B1 RbI / LAK / calculated energy band gap: 4.30 eV [lab value: band gap = 6.1 eV (rocksalt)]
ScOs2 (P63/mmc) / optB88-vdW / Os spin moment: 0.00 μ_B
Rh / PET-OMat, Reuss's bound at 300 K, on a structure that the potential relaxed and DFT didn't / bulk modulus K: 241 GPa [lab value: bulk modulus = 274.68 GPa]
D023 Al3Hf / PBE+D3 / lattice parameter along the a axis: 3.954 Å / unit-cell parameter c: 16.983 Å [lab value: a = 3.988, c = 17.157 Å (diffraction)]
NaClO3 (P2_13) / DFT-PBE / average volume per atom: 15.1 A^3/atom [lab value: volume = 14.12 Å³/atom (diffraction)]
skutterudite CoAs3 (Im-3) / HSEsol / polycrystalline shear modulus G: 107 GPa / Young's modulus (isotropic average): 255 GPa / ν_iso: 0.191 / elastic constant C11: 301 GPa / elastic constant C12: 55.9 GPa / elastic constant C13: 55.9 GPa
CrBaO4 (Pnma) / optB86b-vdW / elastic constant C33: 106 GPa / elastic constant C44: 2.2 GPa / elastic constant C66: 18.7 GPa
perovskite MgKF3 (Pm-3m) / r²SCANh / calculated lowest direct bandgap: 9.73 eV
FeGe2 (I4/mcm) / RPBE / Fe spin moment: 1.66 μ_B [lab value: ordered moment = 1 μB (for Fe, 4.2 K, approximate)]
orpiment (As2S3) (P2_1/c) / DFT-PBE (remark: it relaxed far from the starting structure) / lattice parameter along the a axis: 4.660 Å / lattice parameter b: 11.146 Å / unit-cell parameter c: 12.220 Å / beta: 112.13 deg [lab value: a = 4.22, b = 9.57, c = 11.46 Å (monoclinic layered orpiment, powder XRD, on the paper's own axes)]
LuCd4O10B3 (Cm) / revPBE / average volume per atom: 12.5 A^3/atom [lab value: volume = 11.77 Å³/atom (293 K, diffraction)]
NbKO3 (Pm-3m) / r²SCAN+D3 / average volume per atom: 12.7 A^3/atom [lab value: NbKO3 (P4mm): volume = 12.98 Å³/atom (diffraction)]
Ag2GeS3 (Cmc2_1), on the r2SCAN structure / LC-ωPBE / calculated lowest direct bandgap: 6.63 eV [lab value: smallest direct gap = 2.13 eV (powder, UV-vis diffuse reflectance)]
zincochromite (Cr2ZnO4) / DFT-PBEsol / lattice parameter along the a axis: 8.268 Å [lab value: a = 8.33 Å (H1_1 (spinel type), diffraction)]
tetragonal KO2 (I4/mmm) / BLYP / magnetization M: 0.33 μB/atom
GaP / DFT (LDA) / elastic constant C33: 142 GPa / elastic constant C44: 71.1 GPa / elastic constant C66: 71.1 GPa [lab value: C44 = 70.3 GPa (zincblende, 300 K)]
ZnBi2B2O7 (Pba2) / vdW-DF3-opt2 / lattice parameter along the a axis: 10.845 Å / lattice parameter b: 10.979 Å / unit-cell parameter c: 4.918 Å [lab value: a = 10.823, b = 11.016, c = 4.884 Å (293 K, diffraction, on the paper's own axes)]
D024 HfPd3 (P63/mmc) / DFT-PBEsol / lattice parameter along the a axis: 5.587 Å / unit-cell parameter c: 9.163 Å [lab value: a = 5.606, c = 9.211 Å (TiNi3 type)]
Th3P4-type Nd3Te4 / BEEF-vdW / lattice parameter along the a axis: 9.600 Å [lab value: a = 9.43 Å (diffraction)]
orthorhombic ScPrO3, on the r2SCAN structure / r²SCAN with independent particles and HSE06's gap, at long wavelengths / refractive index: 2.04 / linear birefringence: 0.0452 [lab value: ScPrO3 (Pnma): refractive index = 2.2 (film, ellipsometry at 400 nm)]
orthorhombic VInO4 / RPBE / bulk modulus K: 74 GPa [lab value: bulk modulus = 69 GPa (powder, synchrotron X-ray diffraction in a diamond-anvil cell)]
hexagonal ReB2 / optB86b-vdW / formation energy from the elements: -0.43 eV/atom
mcconnellite (CrCuO2) / PBE0 / top Γ-point phonon frequency ν_max with the long-range dipole-dipole (LO-TO) correction: 780 1/cm
BaH2 (Pnma) / PBE0 / formation energy from the elements: -0.60 eV/atom [lab value: formation enthalpy = -178.7 kJ/mol (single crystal, 298 K)]